Calculated properties

* tetragonal Au4PbGe (No. 119): SevenNet-l3i5 (machine-learned potential) (remark: doubtful) volume per atom 21.2 Å^3/atom
* FeSi-type OsSi (No. 198): PBEsol volume per atom 13.4 Å^3/atom [experiment: volume 13.22 Å³/atom (diffraction)]
* monoclinic RuNiGeSi (No. 6): SevenNet-l3i5 (machine-learned potential) volume per atom 13.7 Å^3/atom
* wurtzite-derived ZnSiN2: r²SCAN volume per atom 10.3 Å^3/atom
* LiCuClBr (P3m1): PET-OMAD-S (machine-learned potential) volume per atom 20.8 Å^3/atom
* GeC4Si3 (P3m1): rev-vdW-DF2 volume per atom 11.2 Å^3/atom
* rhombohedral MgZnSn2O6 (No. 146): SevenNet-l3i5 (machine-learned potential) volume per atom 11.8 Å^3/atom
* tetragonal NaAgSc2Te2Se2 (No. 123): r²SCAN volume per atom 24.0 Å^3/atom